Simulation summary

r2SCAN+SOC predicts that cubic ZrAgZn2 (Fm-3m) has a cell volume per atom of 17 Å³/atom.
MACE-MPA-0 (machine-learned potential) predicts that InSn2 (I4/mmm) has a cell volume per atom of 28 Å³/atom.
rev-vdW-DF2 predicts that HfTaNbTe6 (Cm) has a cell volume per atom of 27 Å³/atom.
r²SCAN predicts that triclinic Ir2Rh3Pt2 (P-1) has a cell volume per atom of 14 Å³/atom.
PBEsol gives tetragonal Hf2ZrAuN (P4/mmm) a cell volume per atom of 17 Å³/atom.
r²SCAN gives orthorhombic In4Al2B2Sb7As (Imm2) a cell volume per atom of 28 Å³/atom.
r²SCAN gives orthorhombic Mg2RhNiSb2 (Ibam) a cell volume per atom of 19 Å³/atom.
rVV10 gives trigonal NbPt3S8 (P-3m1) a cell volume per atom of 20 Å³/atom.
r²SCAN predicts that Sr3Mg2Zn7 (C2/m) has a cell volume per atom of 22 Å³/atom.
Experiment gives BeF2 (P6222) a volume of 12.43 Å³/atom (diffraction). HSE06 predicts that α-cristobalite BeF2 (P41212) has a cell volume per atom of 13 Å³/atom.
PBEsol predicts that monoclinic Sr4SbBr5 (C2/m) has a cell volume per atom of 37 Å³/atom.
PBEsol predicts that monoclinic Rb4PtAs2 (C2/m) has a cell volume per atom of 39 Å³/atom.